When unstrained TaCo3 (R-3m) is measured, the volume is 12.21 Å³/atom (diffraction).
Q: What does PBEsol give for TaCo3 [R-3m] (+1.2% biaxial strain in the (0001) plane)?
A: The volume is 11.7 Å³ per atom.

Experimentally, unstrained Se (P21/c) has a volume of 30.28 Å³/atom (diffraction).
Q: What does PBEsol give for selenium [Pmma] (-1.2% biaxial strain in the (100) plane)?
A: The volume is 21.7 Å³ per atom.

Q: What does rigid-ion Morse (force field) give for Mg3ZnO4 [R-3m]?
A: The elastic constant C44 is 100.4 GPa, the Poisson's ratio (Hill average) is 0.251, the longitudinal speed of sound in a polycrystal is 8.355 km/s, the transverse speed of sound in a polycrystal is 4.818 km/s and the elastic Debye temperature is 754.5 K.

Q: What does LDA give for CaH12O6I2 [P321]?
A: The mean electron effective mass is 0.39 electron masses.

Q: What does PBE give for TaNb2C3 [P-3m1] (-0.8% biaxial strain in the (0001) plane)?
A: The strain normal to the (0001) plane is 0.571 %.

Q: What does PBEsol give for HfZr2MoB8 [Pmmm]?
A: The formation energy is -0.90 eV per atom.

Task: estimate the r2SCAN result for VW2CN2 [P3m1] (at 2 GPa).
Answer: lattice constant a 3.048 Å, lattice constant c 17.38 Å, density 10.90 g/cm³ and mean distance to the nearest neighbour 1.925 Å

Experimentally, Mo (Im-3m) at ambient pressure has a volume of 15.57 Å³/atom (diffraction).
Q: What does PBE give for molybdenum [Im-3m] (at 5 GPa)?
A: The volume is 15.6 Å³ per atom.

Q: What does PBE give for Ge2SbGaTe5 [P3m1] (+3% biaxial strain in the (0001) plane) (remark: doubtful)?
A: The density of states within about 0.2 eV of the Fermi level is 0.201 states/eV per atom.

Q: What does r2SCAN give for Sr2HfSnO6 [Fm-3m] (at 4.5 GPa) (remark: doubtful)?
A: The hole mass (harmonic mean over directions) is 1.173 m_e.

Q: What does LDA give for SiZrGe2O8 [Pmm2] (remark: doubtful: it includes the strain energy of another functional's geometry)?
A: The formation energy is -2.41 eV per atom.

Q: What does rev-vdW-DF2 give for Pt5S7Se3 [P3m1] (P3m1 order with 10% unlike pairs)?
A: The energy relative to the P3m1 order with 20% unlike pairs is 0.409 meV/atom.

In experiments on HfO2 (P21/c), the band gap is 5.9 eV.
Task: estimate the B3LYP result for tetragonal hafnia.
Answer: calculated band gap 6.52 eV

Task: estimate the PET-MAD-S 1.6 (machine-learned potential) result for YInB2N4 [Pmmm] (remark: without LO-TO splitting).
Answer: highest zone-center phonon frequency 746 cm⁻¹

Q: What does SevenNet-0 (machine-learned potential) give for MoCoSi [F-43m]?
A: The volume is 14.1 Å³ per atom.

Task: estimate the GFN1-xTB (tight binding) result for SnSi3CGe3 [Cm] (+0.75% biaxial strain in the (010) plane).
Answer: volume 20.5 Å³ per atom

Q: What does PBE give for PtCuSn2 [Pnnm] (+1.5% biaxial strain in the (001) plane) (remark: doubtful)?
A: The strain normal to the (001) plane is -1.681 %.

Q: What does PBE+U give for RbNa2V3O9 [P-1]?
A: The calculated gap between filled and empty bands at the mesh's k-points, which can be wider than the band gap (0 if under 0.1 eV) is 3.08 eV.

Q: What does optB88-vdW give for Sn3NbS5Se3 [P3m1]?
A: The volume is 23.5 Å³ per atom.

Task: estimate the PBEsol result for Hg2Zn3S2Se3 [R3m].
Answer: calculated band gap 0.00 eV

Task: estimate the MACE-MPA-0 (machine-learned potential) result for A-type praseodymium(III) oxide (-2% biaxial strain in the (10-10) plane).
Answer: energy relative to the unstrained cell 4.986 meV/atom and mean in-plane stress, positive in tension -2.514 GPa

Q: What does PBE give for Sr2SnRuO6 [I4/m]?
A: The density of states within about 0.2 eV of the Fermi level is 0.487 states/eV per atom, the spin polarisation near the Fermi level is -99.94 % and the largest spin moment on one atom is 1.205 μB.

Q: What does LDA give for FeCo2Ni [C2/m] (-1.5% uniaxial strain along [010])?
A: The net magnetic moment is 1.60 μB per atom.

Q: What does AM05 give for NiW2 [Fm-3m] (on the lattice of NiCu2)?
A: The net magnetic moment is 0.00 μB per atom.